In4S3Se3 (Pm) by r²SCAN+D3(BJ)-ATM+SOC => mean electron mass 0.17 m_e
spinel cadmium aluminate by SCAN => energy of formation -2.77 eV/atom; vs observed: formation enthalpy -1917 kJ/mol, or -2.838 eV/atom (298 K, Kubaschewski's thermochemical tables)
MgHfZrIn (Pmmm, #47) by HSE06 => computed band gap 0.00 eV
Pb7SnS8 (P4/mmm, #123), neutral S on the Pb site (site 4 of 4), 32-atom cell by PBEsol (remark: doubtful: the moment doesn't fit the electron count, so bands are partly filled on this k-mesh) => net spin moment of the cell 1.728 μB, largest spin moment on one atom 0.885 μB
MgNi4As2 (P42/mnm, #136) by OFR2 (remark: doubtful: it includes the strain energy of another functional's geometry) => energy of formation -0.32 eV/atom
CoGaB2O6 (R-3, #148), Sn on the Ga site, 1 in 4 by PBEsol => mean distance from the doped site to its 6 nearest neighbours 2.061 Å
MgMnAu14 (P4/mmm) by r²SCAN+rVV10 => density of states within about 0.4 eV of the Fermi level 0.302 states/eV per atom, spin polarisation near the Fermi level -8.02 %, largest spin moment on one atom 4.480 μB
Zr6BiSb (Pm-3, #200), Ag on the Bi site, 1 in 4 by r²SCAN-L (remark: doubtful: it includes the strain energy of another functional's geometry) => substitution energy 0.81 eV
TiPdSi (Pnma, #62), Pt on the Pd site, 1 in 8 by r²SCAN+D3(BJ) => substitution energy -0.62 eV
BaO (barium oxide) (P63/mmc, #194), (10-10) slab, 11.7 Å film by r²SCAN => ionization energy 2.89 eV; vs observed: BaO (Fm-3m): ionisation energy 5 eV (photoemission threshold)
AlGeP (P3m1), (11-20) surface, 9.8 Å film by PET-OMAD-S+D3(BJ) (machine-learned potential) => surface energy 1.30 J/m2
HgZn2SSe2 (P3m1, #156), neutral S on the Se site (next to 1 Hg and 3 Zn), 24-atom cell, from the pure elements by HSE06 => defect formation energy -0.02 eV